We ran DFT-PBE on trigonal CaIrSn3 [No. 152] and found that its volume is 25 Å³/atom. We ran r2SCAN+D4 on IrTeI [C2/m] and found that its volume is 28 Å³/atom. We ran DFT-r2SCAN on hexagonal K3Ba3Bi2Sb [No. 189] and found that its volume is 42 Å³/atom. Experimentally, FeVMoO7 (P-1) has a volume of 14.30 Å³/atom (153 K, diffraction). We ran r2SCAN+U on triclinic FeVMoO7 [No. 2] and found that its volume is 14 Å³/atom. When orthorhombic LiVMoO6 [No. 40] is calculated with DFT-PBE, the volume is 31 Å³/atom. We ran DFT-r2SCAN on orthorhombic Pb2Th5O11F2 [No. 44] and found that its volume is 16 Å³/atom. We ran DFT-HSE06 on triclinic Zn2Hf3Ta2O13 [No. 1] (no spin) and found that its volume is 11 Å³/atom. We ran DFT-r2SCAN on HfZrNb2Ge [I4/mmm] and found that its volume is 19 Å³/atom.